DFT results

- B1 KF, under biaxial strain of +0.8% in the (001) plane: LDA (remark: without LO-TO splitting) highest-frequency Γ mode without LO–TO splitting 220 1/cm; vs experimental value: unstrained KF (Fm-3m): highest zone-centre phonon 185.8 cm⁻¹
- indium gallium selenide (In3GaSe4) (P3m1): PBE+D3(BJ) cell length a 3.962 angstrom, lattice parameter c 16.60 angstrom, crystal density 5.372 g cm⁻³, avg. NN distance rNN 2.616 angstrom, minimum first-shell distance around In 2.627 angstrom, distance from In to its farthest first-shell neighbor 2.789 angstrom
- B2 LuAu: r²SCAN second-order elastic constant C44 49.98 GPa, Poisson's ratio (Voigt–Reuss–Hill average) 0.311, polycrystalline longitudinal sound velocity 3.425 km/s, transverse wave speed cT in a polycrystalline solid 1.794 km/s, ΘD (elastic) 214.6 K
- potassium telluride (K2Te3) (Pnma), under biaxial strain of +2.25% in the (001) plane: PBEsol E_strained − E_unstrained 2.527 meV atom⁻¹, average of the two in-plane principal stresses (tension taken as positive) 0.625 GPa
- AuTlSe2 (I-4m2): r²SCAN+D4 ΔEf -0.01 eV per atom
- tantalum manganese carbide (TaMnC) (I-4m2): PBEsol (remark: not the ground state) ΔEf -0.09 eV per atom
- Mn2SeTe (C222): PBEsol V/N 25.6 Å^3/atom
- indium scandium oxide (InSc3O6) (R-3): MACE-MPA-0 (machine-learned potential) K0 164 GPa
- TaWS2Se2 (P3m1): PBE average DOS within approximately ±0.2 eV of the Fermi level 0.429 states/eV per atom
- cristobalite-type BPO4: r²SCAN0 computed Eg 10.56 eV
- AgSe (C2/c): LDA ΔEf -0.02 eV per atom
- tungsten molybdenum sulfide (WMo3S8) (P-6m2): PBE electron effective mass 0.64 mₑ